First-principles data

Ag1 F3 Ni1 in No. 167 by r2SCAN linear response, mean field → Néel temperature in the mean-field approximation (linear response) 307 K
Br2 Mg3 S4 Si1 in No. 62 by HSE06 → theoretical lowest direct bandgap 4.65 eV
Ba1 Cs1 Np1 O6 Zr1 in No. 129 by r2SCAN → magnetic moment 0.0 μB per atom
Al1 C1 O1 Sc1 in No. 186 by r2SCAN → volume 12 Å³/atom [expt.: Al1 C1 O1 Sc1 (R-3m): volume = 11.55 Å³/atom (293 K, diffraction)]
Ca2 Fe1 O6 Tc1 in No. 14 by r2SCAN → formation energy from the elements -2.4 eV per atom
Mn1 Ni2 Zn1 in No. 225 by r2SCAN → site magnetic moment (max.) 3.63 μB, magnetisation μ0M 1.22 T, absolute spin polarisation at the Fermi level 26 %, magnetic energy difference ΔE = E_other − EFM (lowest-energy other order) 35.7 meV per magnetic atom
WRh in Pmma by r2SCAN → magnetic moment 0.0 μB per atom
Pb2 Pd3 Te1 in No. 63 by r2SCAN → theoretical density 10.86 g cm⁻³, energy relative to the most stable decomposition products 34 meV/atom, atomization energy per atom 3.71 eV per atom, electronic density of states at the Fermi level N(EF) 0.44 per eV per atom